formula, space group, measured, functional, result
MnIrSn, "F4̄3m, cubic", -, HSE, elastic stiffness constant C44 35.87 GPa; maximum local spin moment 4.354 μB; Poisson's ratio from the Hill-averaged bulk and shear moduli 0.373; longitudinal wave speed cL in a polycrystal 4.105 km/s; shear sound speed (polycrystalline) 1.845 km/s; ΘD (elastic) 229.4 K
CsCuO, "I4/mmm, tetragonal", -, r²SCAN, elastic stiffness constant C44 5.03 GPa; Poisson's ratio from the Hill-averaged bulk and shear moduli 0.344; longitudinal wave speed cL in a polycrystal 2.894 km/s; shear sound speed (polycrystalline) 1.413 km/s; ΘD (elastic) 162.7 K
TiTa2Ru5Al2, P4/mmm, -, SevenNet-0 (machine-learned potential), elastic stiffness constant C44 54.31 GPa; Poisson's ratio from the Hill-averaged bulk and shear moduli 0.392
Cu₄Ni, "I4/m, tetragonal", -, EAM (force field), elastic stiffness constant C44 87.79 GPa; Poisson's ratio from the Hill-averaged bulk and shear moduli 0.311; longitudinal wave speed cL in a polycrystal 4.876 km/s; shear sound speed (polycrystalline) 2.554 km/s; ΘD (elastic) 375.2 K
NaAgIn₂Te₄, "I4̄2m, tetragonal", -, PET-OMat-S (machine-learned potential), elastic stiffness constant C44 10.13 GPa; Poisson's ratio from the Hill-averaged bulk and shear moduli 0.356; longitudinal wave speed cL in a polycrystal 2.873 km/s; shear sound speed (polycrystalline) 1.358 km/s; ΘD (elastic) 136.4 K
Ti₃MoRh₂, "P3̄m1, trigonal", -, PET-OMat-S (machine-learned potential), elastic stiffness constant C44 92.72 GPa; Poisson's ratio from the Hill-averaged bulk and shear moduli 0.310; longitudinal wave speed cL in a polycrystal 5.990 km/s; shear sound speed (polycrystalline) 3.141 km/s; ΘD (elastic) 423.1 K
Fe₃Sn, "Fm3̄m, cubic", "Fe3Sn (P63/mmc): ordered moment = 2.2 μB (for Fe, saturation magnetisation)", GGA-PBEsol, elastic stiffness constant C44 114.7 GPa; maximum local spin moment 2.555 μB; Poisson's ratio from the Hill-averaged bulk and shear moduli 0.367
Cs₅HF₄, "I4/m, tetragonal", -, PET-MAD-S 1.6 (machine-learned potential), elastic stiffness constant C44 7.39 GPa; Poisson's ratio from the Hill-averaged bulk and shear moduli 0.273; longitudinal wave speed cL in a polycrystal 2.809 km/s; shear sound speed (polycrystalline) 1.569 km/s; ΘD (elastic) 171.5 K
HfZrAl, "P6₃/mmc, hexagonal", -, PET-OMAD-S (machine-learned potential), elastic stiffness constant C44 52.30 GPa; largest normal-mode wavenumber at the simulation cell's Brillouin-zone center 299.2 cm-1; Zr₂Al–Hf₂Al mixing energy (P63/mmc endmembers as reference) 6.019 meV/atom; Poisson's ratio from the Hill-averaged bulk and shear moduli 0.278; longitudinal wave speed cL in a polycrystal 4.636 km/s; shear sound speed (polycrystalline) 2.570 km/s
Ba₂AgSi, "R3m, rhombohedral", -, MACE-MPA-0 (machine-learned potential), elastic stiffness constant C44 4.84 GPa; Poisson's ratio from the Hill-averaged bulk and shear moduli 0.284
VW₂Pd₁₂, "I4/m, tetragonal", -, PET-OMat-S (machine-learned potential), elastic stiffness constant C44 109.2 GPa; largest normal-mode wavenumber at the simulation cell's Brillouin-zone center 215.0 cm-1; VPd₄–WPd₄ mixing energy (I4/m endmembers as reference) 2.062 meV/atom; Poisson's ratio from the Hill-averaged bulk and shear moduli 0.331; longitudinal wave speed cL in a polycrystal 4.791 km/s; shear sound speed (polycrystalline) 2.407 km/s
SrCa2Zn9, R-3m, -, PET-OMat-S (machine-learned potential), elastic stiffness constant C44 24.04 GPa; Poisson's ratio from the Hill-averaged bulk and shear moduli 0.302; longitudinal wave speed cL in a polycrystal 3.854 km/s; shear sound speed (polycrystalline) 2.052 km/s; ΘD (elastic) 252.5 K